TcZnCu$_{2}$O$_{6}$ [P1] by r2SCAN → average volume per atom 10.6 Å3/atom
Ca$_{2}$LiN$_{3}$ [P6$_{3}$/mmc] by PBE → average volume per atom 13.8 Å3/atom
LiKTe [P4/nmm] by r2SCAN+rVV10 → average volume per atom 29.4 Å3/atom [measured: volume = 30.12 Å³/atom (diffraction)]
CoSiSb [Pmn21], no spin by r2SCAN → average volume per atom 16.6 Å3/atom
U2SiN4 [I4/mmm] by r2SCAN → average volume per atom 11.5 Å3/atom
MnRbCl$_{4}$ [R$\bar{3}$] by r2SCAN → average volume per atom 27.9 Å3/atom
MnCoLi$_{2}$O$_{4}$ [P2/m] by r2SCAN+U → average volume per atom 8.8 Å3/atom
Nb$_{6}$Mg$_{3}$O$_{11}$ [P$\bar{3}$m1] by PBE → average volume per atom 12.1 Å3/atom [measured: volume = 11.80 Å³/atom (diffraction)]
BiCdWO$_{8}$As [I$\bar{4}$] by HSE06 → average volume per atom 12.5 Å3/atom
FeCaGe [P4/nmm] by r2SCAN → average volume per atom 20.1 Å3/atom
MnKCl$_{3}$ [P4/mbm] by r2SCAN+U → average volume per atom 25.1 Å3/atom
Fe$_{2}$Na$_{3}$O$_{5}$ [P1] by r2SCAN+U → average volume per atom 10.7 Å3/atom
MnLiRbO$_{2}$ [Amm2] by r2SCAN → average volume per atom 15.1 Å3/atom
Mn$_{2}$PbO$_{4}$ [P2$_{1}$/m] by r2SCAN+U+rVV10 → average volume per atom 11.9 Å3/atom
FeVSb [P$\bar{3}$m1] by PBE → average volume per atom 15.4 Å3/atom
PtThGe [P6$_{3}$/mmc] by r2SCAN → average volume per atom 21.8 Å3/atom
Ti$_{3}$Cs$_{4}$F$_{12}$ [Immm] by r2SCAN+U → average volume per atom 17.7 Å3/atom
chalcopyrite CuBSe$_{2}$ by r2SCAN → average volume per atom 16.9 Å3/atom
Ta$_{3}$CaC$_{4}$ [R$\bar{3}$m] by r2SCAN → average volume per atom 12.1 Å3/atom
cubic ZnSe by r2SCAN → average volume per atom 22.7 Å3/atom [measured: volume = 22.76 Å³/atom (diffraction)]
monoclinic MnH2BO3(OH) [P21] by PBE → average volume per atom 10.7 Å3/atom
NaSr4B3N6 [Im-3m] by r2SCAN → average volume per atom 15.3 Å3/atom [measured: volume = 15.48 Å³/atom (diffraction)]
defect chalcopyrite SnHg$_{2}$Se$_{4}$ [I$\bar{4}$] by PBE → average volume per atom 30.1 Å3/atom [measured: volume = 27.55 Å³/atom (diffraction)]
GaRhMoNb$_{5}$ [Pmm2] by PBE → average volume per atom 16.9 Å3/atom